Simulation summary

CaTiN2 in No. 59; PBEsol; cell volume per atom 13.1 Å3/atom [observed: volume = 13.41 Å³/atom (293 K, diffraction)]
V2Co3Ni in Cmmm, at 5 GPa; r2SCAN+rVV10; cell volume per atom 10.6 Å3/atom